DFT results

| crystal | symmetry | case | method | remark | volume [Å3/atom] | measured |
|---|---|---|---|---|---|---|
| Mn5Pt | C2/m | - | PET-OMat-S (machine-learned potential) | - | 12.8 | - |
| hcp Ru | P63/mmc | - | hybrid DFT (HSE06) | - | 13.2 | volume 13.55 Å³/atom (diffraction) |
| Ru3PtNi2 | Cmmm, no. 65 | - | DFT (PBEsol) | - | 12.7 | - |
| RuPtAgAl | F-43m, no. 216 | - | DFT (PBEsol) | - | 14.9 | - |
| Ni12AlSi3 | P4/mmm | - | BEEF-vdW | - | 11.0 | - |
| Ba2PdNiSb2 | P-6m2 | +1.2% biaxial strain in the (0001) plane | MACE-MPA-0 (machine-learned potential) | - | 29.7 | - |
| Gd3Pb7 | Cmmm, no. 65 | - | DFT (PBEsol) | - | 27.8 | - |
| Co4AgCu | Amm2, no. 38 | - | HISS | - | 13.7 | - |
| Nb2TiWC4 | P3m1, no. 156 | - | r2SCAN+SOC | - | 12.7 | - |
| Cs2Cu2HfSe4 | C2, no. 5 | - | hybrid DFT (HSE06) | - | 30.6 | - |
| HfTiSe2Te2 | Cm, no. 8 | - | HSE06+D3(BJ) | - | 24.4 | - |
| Al2GeSe | I-42d | - | optB88-vdW | - | 24.9 | - |
| Sb2B3N5 | I-4m2, no. 119 | - | SCAN+rVV10 | - | 9.3 | - |
| KGaSe2 | I-42d | - | DFT-LDA | - | 26.9 | - |
| MnPtCoAl | F-43m, no. 216 | - | DFT-LDA | - | 12.5 | - |
| Si2GeC3 | Cm, no. 8 | 36% unlike-species pairs, Cm ordering | DFT (PBEsol) | - | 10.9 | - |
| Ag4Cd2SiGeSe4Te4 | C2, no. 5 | - | DFT (PBEsol) | - | 28.1 | - |
| Ba2MgUO6 | Fm-3m, no. 225 | ε_biax = +2% in the (111) plane | DFT (r2SCAN) | - | 15.2 | - |
| Sc2FeCo3 | R-3m, no. 166 | - | hybrid DFT (HSE06) | - | 14.6 | - |
| Ni3PO7 | R3m, no. 160 | - | DFT (r2SCAN) | not the ground state; doubtful | 10.5 | - |
| NpAsS | P4/nmm | +1% biaxial strain in the (001) plane | DFT (r2SCAN) | - | 21.8 | - |
| cubic BaTiO3 | Pm-3m, no. 221 | 16 GPa | DFT (PBEsol) | - | 11.7 | BaTiO3 (Pm-3m) at ambient pressure: volume 13.14 Å³/atom (298 K, diffraction) |
| PtCo5Al6 | Cmmm | at 4 GPa | SOGGA | - | 11.5 | - |
| Sc3YSe3S3 | R3 | - | hybrid DFT (HSE06) | - | 23.6 | - |
| B-Ta2O5 | C2/c, no. 15 | ε_biax = +1% in the (001) plane | DFT (r2SCAN) | - | 12.2 | unstrained Ta2O5 (Pmmm): volume 12.73 Å³/atom (diffraction) |
| Pt6In8Si | R-3, no. 148 | - | DFT (r2SCAN) | - | 19.5 | - |
| C2N2S | Pbca, no. 61 | ε_biax = +1% in the (100) plane | r2SCAN+D3(BJ)-ATM | - | 17.3 | unstrained C2N2S (Pbca): volume 18.88 Å³/atom (diffraction) |
| monoclinic Ga2Se3 | - | +1% strain applied along the [010] axis | DFT (PBEsol) | - | 24.6 | unstrained Ga2Se3 (Cc): volume 24.56 Å³/atom (diffraction) |
| NbVNi4 | Pmmn | - | DFT-LDA | - | 11.5 | - |
| Au2AlF5 | Immm, no. 71 | - | PET-MAD-S 1.6 (machine-learned potential) | - | 13.2 | - |
| Ge3Si2C | P3m1 | at 8 GPa | DFT (PBEsol) | - | 16.8 | - |
| Mg4CuGa | I422, no. 97 | - | DFT (r2SCAN) | - | 18.8 | - |